DFT results

Ge3 Ru4 Ta1 [I4/mmm] by DFT (PBEsol) → volume 14.0 Å3/atom
Mg3S2Se [Imm2] by DFT (PBEsol) → volume 23.7 Å3/atom
As1 Li3 O4 [P-43n], (001) in-plane biaxial strain of +1.5% by DFT (r2SCAN) → volume 10.4 Å3/atom
Cu1 Ga2 Pt1 Sr1 [P4/nmm] by DFT (r2SCAN) → volume 19.4 Å3/atom
Al12 Ni1 Pt1 [P-1] by hybrid DFT (HSE06) → volume 15.3 Å3/atom
Au1 O2 Sb1 [R-3m], (0001) in-plane biaxial strain of -2% by MACE-MPA-0 (machine-learned potential) → volume 17.2 Å3/atom
Al2 Hf1 O6 Pb1 [Amm2] by SevenNet-l3i5 (machine-learned potential) → volume 11.5 Å3/atom
Rh [R-3m] by MEAM (force field) → volume 13.7 Å3/atom; vs lab value: Rh (Fm-3m): volume = 13.75 Å³/atom (diffraction)